Calculated properties

Task: estimate the r2SCAN meta-GGA result for B2NP [I-42d] (+2% uniaxial strain along [100]).
Answer: calculated minimum direct band gap 2.529 eV

Q: What does HSE06 hybrid DFT give for AuO₄P [C2/c]?
A: The calculated minimum direct band gap is 3.504 eV.

Q: What does PBE0 give for Ca₂LaO₆Ta [R3̄] ((0001) in-plane biaxial strain of -1.6%)?
A: The calculated minimum direct band gap is 6.592 eV.

Q: What does DD-PBE0 give for Al₂BInN₄ [P4̄2m] (under uniaxial strain of +1.2% in the [001] direction)?
A: The calculated minimum direct band gap is 3.421 eV.

Q: What does DFT-LDA give for BiSSbSeTe [Cm] ((100) in-plane biaxial strain of +2%) (remark: doubtful: the k-points may have missed a band edge, or a crossing of bands)?
A: The calculated minimum direct band gap is 0.408 eV.

Q: What does MS0 give for Cd₂Cl₂P [C2/m]?
A: The calculated minimum direct band gap is 2.794 eV.

Task: estimate the rev-vdW-DF2 result for InAlS3 [R3m] (+1.5% biaxial strain in the (0001) plane).
Answer: calculated minimum direct band gap 1.608 eV

Q: What does r2SCAN meta-GGA give for Ag₂MgS₄Sn [P4̄2m]?
A: The calculated minimum direct band gap is 0.941 eV.

Task: estimate the DD-r²SCANH result for AlH₆NaSr [F4̄3m].
Answer: calculated minimum direct band gap 4.882 eV

Task: estimate the HSE06 hybrid DFT result for Cd₃HgSe₄ [P3m1].
Answer: calculated minimum direct band gap 0.947 eV

Task: estimate the HSE06 hybrid DFT result for AlGa₃N₄ [Amm2] (under uniaxial strain of -1.5% in the [001] direction).
Answer: calculated minimum direct band gap 3.546 eV
As measured, AlGa3N4 (alloy, P63mc) has a band gap of 3.95 eV (film, 106 nm, 300 K, spectroscopic ellipsometry).

Q: What does r2SCAN meta-GGA give for YSc3In2N6 [P3m1] (+1.5% biaxial strain in the (10-10) plane)?
A: The calculated minimum direct band gap is 1.313 eV.